First-principles data

| Compound | Space group | System | lab value | Method | Computed band gap [eV] |
|---|---|---|---|---|---|
| ordered Ga0.4Al0.6Sb | R3m | at 4 gigapascals | - | rSCAN | 1.09 |
| MoP | P-6m2 | +0.5% biaxial strain in the (0001) plane | unstrained MoP (P-6m2): band gap = 0 eV (a metal, no gap) | MS2 | 0.00 |
| InSbS3 | Cmc21 | - | - | PBEsol+D3 | 0.56 |
| zinc-blende ZnSe | F-43m | - | band gap = 2.58 eV (sphalerite, at Γ) | PBEsol0 | 2.90 |
| ordered Cd0.5Zn0.5Te | P3m1 | - | - | HSE | 1.64 |
| MgCaK2F6 | Fm-3m | - | - | MVS | 8.23 |
| Ba2SiTe4 | P21/m | - | - | GGA-PBEsol | 0.96 |
| ordered Zn0.5Cd0.5S | Pmc21 | - | - | GGA-PBEsol | 1.45 |
| Y4GaN5 | Imm2 | - | - | M06-SX | 2.65 |
| In4NP2Sb | P-4m2 | - | - | HSE | 0.00 |
| LuCuAl | P63/mmc | - | - | HSE | 0.00 |
| PdCo8 | I4/mmm | - | - | PBEsol+DMFT | 0.00 |